DFT results

rock-salt NiO by WC (remark: not the ground state; doubtful: the moment doesn't fit the electron count, so bands are partly filled on this k-mesh) → largest local magnetic moment (spin contribution) 1.343 μ_B; vs experimental value: ordered moment = 1.8 μB (for Ni, neutron diffraction)
Al2InSb3 (Imm2), (010) surface, 20.0 Å film by TPSS → conduction band minimum below the vacuum level 4.08 eV
At3CsK2 (P-3m1), (11-20) surface, 10.4 Å film by r2SCAN meta-GGA → surface energy 0.17 J m⁻²
Cu3AsSe4 (I-42m), Fe substituting for As, 1 in 4 by DFT (PBEsol) → density of electronic states g(E) within roughly 0.4 eV on either side of the Fermi level 0.456 states/eV per atom, spin polarization near the Fermi level 2.38 %, net spin magnetic moment per cell 2.571 μ_B, largest local magnetic moment (spin contribution) 2.700 μ_B
F6Fr2InNa (Fm-3m), (110) surface, 9.5 Å film by DFT (PBEsol) → ionization potential 7.61 eV
Al3Cu (R-3m), (11-20) surface, 5.6 Å film by r2SCAN meta-GGA (remark: doubtful: the k-mesh, or the interpolation on it, may be too coarse) → density of electronic states g(E) within roughly 0.2 eV on either side of the Fermi level 0.312 states/eV per atom
SrPt2SnAs (P21/m) by PET-OMAD-S (machine-learned potential) (remark: without LO-TO splitting) → highest optical phonon frequency at Γ 214 cm^-1
AlPd2 (Pnma), (100) surface, 10.8 Å film by HISS+SOC → density of electronic states g(E) within roughly 0.2 eV on either side of the Fermi level 0.284 states/eV per atom
half-Heusler AsLiZn, (110) surface, 16.6 Å film by PBEsol+U → calculated band-gap energy 0.93 eV; vs experimental value: bulk AsLiZn (F-43m): band gap = 1.51 eV (300 K, optical absorption edge)
Ca2InPd4Sn (P-3m1), (10-10) surface, 3.9 Å film by AM05 (remark: doubtful: it includes the strain energy of another functional's geometry) → surface energy 1.31 J m⁻²
HfMoPdTi (P4mm), (110) surface, 6.8 Å film by PET-OMAD-S (machine-learned potential) → surface energy 2.03 J m⁻²
Al2AsSb (R-3m) by BEEF-vdW → density of electronic states g(E) within roughly 0.2 eV on either side of the Fermi level 0.371 states/eV per atom, mean magnitude of the group velocity on the Fermi surface 8.320 10⁵ m/s